Simulation summary

hcp Ag (P63/mmc), initial structure: hcp
functional: GFN1-xTB (tight binding)
shear modulus (Hill average): 25.67 GPa
Young's modulus (Hill average): 71.58 GPa
energy relative to the fcc structure: 6.47 meV/atom
Poisson's ratio (Hill average): 0.394
longitudinal speed of sound in a polycrystal: 3.941 km/s
transverse speed of sound in a polycrystal: 1.647 km/s
measured: Ag (Fm-3m): shear modulus = 27 GPa (isotropic), longitudinal speed of sound = 3640 m/s, transverse speed of sound = 1660 m/s; Ag (fcc, Fm-3m): Young's modulus = 83 GPa, Poisson's ratio = 0.37

Hf2CSi (R-3m)
functional: PET-OMAD-S (machine-learned potential)
shear modulus (Hill average): 77.45 GPa
Young's modulus (Hill average): 199.4 GPa
elastic constant C11: 267.7 GPa
elastic constant C12: 87.60 GPa
elastic constant C13: 111.1 GPa
elastic constant C33: 250.4 GPa

ZnAl2O4 spinel (Fd-3m)
functional: DFT-PBE
shear modulus (Hill average): 99.44 GPa
Young's modulus (Hill average): 253.7 GPa
elastic constant C11: 273.4 GPa
elastic constant C12: 146.2 GPa
elastic constant C44: 134.1 GPa
measured: shear modulus = 95.1 GPa (gahnite, Voigt-Reuss-Hill average, Brillouin scattering), Young's modulus = 282 GPa (polycrystal), C11 = 295 GPa (spinel, single crystal, 298 K, Brillouin scattering), C12 = 163 GPa (spinel, single crystal, 298 K, Brillouin scattering), C44 = 139 GPa (spinel, single crystal, 298 K, Brillouin scattering)

InF3 (Pm-3m), on the lattice of ScF3
functional: r2SCAN+SOC
shear modulus (Hill average): 37.83 GPa
Young's modulus (Hill average): 103.9 GPa
elastic constant C11: 325.5 GPa
elastic constant C12: 41.67 GPa
elastic constant C44: 8.59 GPa
Poisson's ratio (Hill average): 0.373

rutile-type CoF2
functional: PET-OMat-S (machine-learned potential)
shear modulus (Hill average): 36.27 GPa
Young's modulus (Hill average): 96.72 GPa
Poisson's ratio (Hill average): 0.334
longitudinal speed of sound in a polycrystal: 5.725 km/s
transverse speed of sound in a polycrystal: 2.861 km/s
elastic Debye temperature: 416.1 K
measured: shear modulus = 39.22 GPa (rutile, 298 K, Hill average from single-crystal elastic constants, resonance), Poisson's ratio = 0.347 (rutile, 298 K, Hill average from single-crystal elastic constants, ultrasonic pulse), longitudinal speed of sound = 5.44 km/s (rutile, polycrystal), transverse speed of sound = 2.92 km/s (rutile, polycrystal), Debye temperature = 422.5 K (rutile, 298 K, from elastic constants, from Hill average sound velocities at room temperature, ultrasonic pulse)

Ca2Zn3O5 (R3m)
functional: MACE-MPA-0 (machine-learned potential)
shear modulus (Hill average): 19.30 GPa
Young's modulus (Hill average): 54.17 GPa
elastic constant C11: 138.9 GPa
elastic constant C12: 77.11 GPa
elastic constant C13: 62.35 GPa
elastic constant C33: 160.8 GPa

SrSi2 (P4132)
functional: PET-OMAD-S (machine-learned potential)
shear modulus (Hill average): 30.95 GPa
Young's modulus (Hill average): 78.85 GPa
elastic constant C11: 83.89 GPa
elastic constant C12: 45.30 GPa
elastic constant C44: 42.48 GPa
Poisson's ratio (Hill average): 0.274

ordered Mg0.2Zn0.8O (I-4m2)
functional: rigid-ion Morse (force field)
shear modulus (Hill average): 36.24 GPa
Young's modulus (Hill average): 100.4 GPa
elastic constant C11: 216.3 GPa
elastic constant C12: 83.16 GPa
elastic constant C13: 135.4 GPa
elastic constant C33: 163.8 GPa

NbRh3 (Pm-3m), at 7.5 GPa
functional: PET-OMat-S (machine-learned potential)
shear modulus (Hill average): 151.8 GPa
Young's modulus (Hill average): 384.7 GPa
elastic constant C11: 416.9 GPa
elastic constant C12: 205.0 GPa
elastic constant C44: 193.1 GPa
Poisson's ratio (Hill average): 0.267

beta-In2Se3 (R-3m), on the lattice of Sb2Se3
functional: PBE+D3(BJ)
shear modulus (Hill average): 16.05 GPa
Young's modulus (Hill average): 39.40 GPa
elastic constant C11: 83.13 GPa
elastic constant C12: 27.96 GPa
elastic constant C13: 9.98 GPa
elastic constant C33: 18.28 GPa

Al2NP (P3m1)
functional: PET-OMat-S (machine-learned potential)
shear modulus (Hill average): 60.00 GPa
Young's modulus (Hill average): 152.8 GPa
elastic constant C11: 184.1 GPa
elastic constant C12: 59.88 GPa
elastic constant C13: 73.15 GPa
elastic constant C33: 244.3 GPa

ordered KCl0.75Br0.25 (R-3m)
functional: PET-MAD-S 1.6 (machine-learned potential)
shear modulus (Hill average): 10.94 GPa
Young's modulus (Hill average): 27.27 GPa
elastic constant C11: 31.76 GPa
elastic constant C12: 8.86 GPa
elastic constant C13: 13.00 GPa
elastic constant C33: 27.64 GPa

RuVO4 (P-421m)
functional: SevenNet-l3i5 (machine-learned potential)
remark: doubtful: it relaxed to a cell whose proportions differ from the given one's by over 8%
shear modulus (Hill average): 68.46 GPa
Young's modulus (Hill average): 185.1 GPa
elastic constant C11: 251.9 GPa
elastic constant C12: 187.3 GPa
elastic constant C13: 172.4 GPa
elastic constant C33: 314.2 GPa

Si5C3Ge2 (R3m)
functional: PET-OMAD-S (machine-learned potential)
shear modulus (Hill average): 59.86 GPa
Young's modulus (Hill average): 155.1 GPa
elastic constant C11: 181.5 GPa
elastic constant C12: 65.34 GPa
elastic constant C13: 104.6 GPa
elastic constant C33: 271.2 GPa

Ga6P4SbAs (Cm)
functional: GFN1-xTB (tight binding)
shear modulus (Hill average): 33.83 GPa
Young's modulus (Hill average): 86.50 GPa

ordered Mg0.5Zn0.5O (P3m1)
functional: DFT-PBE
shear modulus (Hill average): 44.49 GPa
Young's modulus (Hill average): 118.9 GPa
elastic constant C11: 188.9 GPa
elastic constant C12: 99.95 GPa
elastic constant C13: 86.64 GPa